{"compound": "CdGe2As2", "space_group": "R-3m", "method": "r2SCAN+rVV10", "crystallographic density D_x [g/cm^3]": 6.536, "average nearest-neighbor distance [Å]": 2.625, "cell length a [Å]": 3.815, "lattice parameter c [Å]": 24.64, "mean distance d_avg of the 3 nearest atoms from the Ge site [Å]": 2.561}
{"compound": "TiRh₄Zn₂Ge", "space_group": "P4/mmm", "method": "PBEsol+DMFT", "maximum long-time d-shell magnetic moment in the paramagnetic phase [μB]": 0.082, "largest instantaneous d-shell magnetic moment [μB]": 1.540, "quasiparticle mass enhancement": 1.113}
{"compound": "La₂AlSi", "space_group": "Amm2", "method": "HSE", "near-Fermi-level density of states (DOS, window half-width ≈ 0.2 eV) [states/eV per atom]": 0.722, "average band velocity magnitude at E_F [10⁵ m/s]": 3.254}
{"compound": "BaSrLa4Zn2O10", "space_group": "I422", "method": "r2SCAN+D3(BJ)-ATM", "E_form [eV atom⁻¹]": -3.1}
{"compound": "CsBeP", "space_group": "P6₃/mmc", "method": "GGA-PBEsol", "elastic stiffness constant C33 [GPa]": 94.85, "elastic stiffness constant C44 [GPa]": 20.86, "Poisson's ratio (Hill)": 0.202, "longitudinal wave velocity of the polycrystalline aggregate [km s⁻¹]": 4.697, "shear sound speed (polycrystalline) [km s⁻¹]": 2.872, "Θ_D (elastic) [K]": 329.6}
{"compound": "RbCrS₂", "space_group": "R3m", "system": "ε_biax = +1% in the (10-10) plane", "method": "HSE", "remark": "without LO-TO splitting", "maximum zone-center phonon frequency (no LO-TO splitting) [1/cm]": 344}
{"compound": "LiO", "space_group": "P-6m2", "system": "[0001]–[11-20] shear strain: +4.5%", "method": "optB88-vdW", "theoretical band gap [eV]": 2.0, "observed": "unstrained LiO (P63/mmc): optical gap = 3.0 eV (powder, 295 K, UV/Vis diffuse reflectance)"}
{"compound": "MgCu2-type BaPd₂", "method": "PET-OMAD-S (machine-learned potential)", "E_form [eV atom⁻¹]": -0.6}